Calculations on Ba2FeNbO6 (BFN) in No. 123 (67% unlike-species pairs, P4/mmm ordering) with PBEsol yield a volume of 13 Å³ per atom.
Calculations on LiBS2 (lithium metathioborate) in No. 122 with PBE yield a formation energy of -0.8 eV per atom.
With vdW-DF-cx, we obtain for Pb2TiHfO6 in No. 123 a mean electron effective mass of 0.76 electron masses.
With GFN1-xTB (tight binding), we obtain for SnSi5C6 in No. 156 a bulk modulus of 200 GPa.
Calculations on Hf2SnGeO8 in No. 71 (under uniaxial strain of -1.2% in the [100] direction) with HSE06@PBE yield a calculated band gap of 3.9 eV.
Calculations on MgMnZn8O10 in No. 156 with PBE+U yield a net magnetic moment of 0.2 μB per atom.
Calculations on Pb2Si3 in C2/m with PBEsol yield a volume of 27 Å³ per atom.
With PBEsol, we obtain for Li2AgBi in No. 225 a density of states within about 0.2 eV of the Fermi level of 0.298 states/eV per atom and a mean Fermi velocity of 7.658 10⁵ m/s.
With rev-vdW-DF2, we obtain for MnFeSe2 in No. 115 (-1.2% (001) biaxial strain) a strain normal to the (001) plane of 0.990 %.
With PET-MAD-S 1.6 (machine-learned potential), we obtain for Mg4PTe2Br in Pmm2 a volume of 31 Å³ per atom.
Calculations on L12 ScGa3 in Pm-3m with r2SCAN yield a volume of 17 Å³ per atom. Experimentally, it has a volume of 17.17 Å³/atom (diffraction).
Calculations on TlGaSeTe in No. 99 (pressurized to 6 GPa) with PBEsol yield a volume of 22 Å³ per atom.
With r²SCAN+D3(BJ), we obtain for SrCd2Ag in No. 123 a mean Fermi velocity of 6.214 10⁵ m/s.
With PET-OMat-S (machine-learned potential), we obtain for H2PbFe2As2O10 in C2/m (-3% biaxial strain in the (100) plane) an energy relative to the unstrained cell of 12.29 meV/atom and a mean in-plane stress, positive in tension of -5.728 GPa.
With PBEsol, we obtain for LiYS2 in No. 166 a volume of 20 Å³ per atom.
Calculations on CdCoTa2O7 in Ima2 with PBE+U yield a formation energy of -2.6 eV per atom.
With PBE, we obtain for In8N7As in No. 8 (+1% (100) biaxial strain) a volume of 18 Å³ per atom.
With PET-OMat-S (machine-learned potential), we obtain for LaLi6Sc in No. 166 a lowest optical phonon at the zone centre (negative if imaginary) of 34.72 cm⁻¹.
With PET-OMat-S (machine-learned potential), we obtain for FeTeSe in No. 31 (+2% (001) biaxial strain) a volume of 19 Å³ per atom.
With PBE, we obtain for AuAg2Sn in No. 38 a density of 11.33 g/cm³, a mean distance to the nearest neighbour of 2.972 Å, a lattice constant a of 4.888 Å, a lattice constant b of 6.141 Å, a lattice constant c of 10.38 Å and a mean distance from the Ag site to its 12 nearest neighbours of 3.017 Å.
With PBE, we obtain for Ti6NbN7 in No. 166 a volume of 10 Å³ per atom.
With r2SCAN, we obtain for a nanosheet of VReS4 (uniaxially strained by +3% along a shortest lattice vector) an ionization potential of 5.7 eV.
Calculations on Cu2ZnSiSe4 (copper zinc silicon selenide) in No. 82 with PBEsol yield a shear modulus (Hill average) of 30.94 GPa, a Young's modulus (Hill average) of 81.45 GPa, an elastic constant C11 of 100.6 GPa, an elastic constant C12 of 59.58 GPa and an elastic constant C13 of 61.41 GPa.
Calculations on LiSc in No. 129 (17% unlike-species pairs, P4/nmm ordering) with PBEsol yield a lattice constant a of 3.164 Å, a lattice constant c of 17.58 Å, a density of 1.959 g/cm³ and a mean distance to the nearest neighbour of 3.085 Å.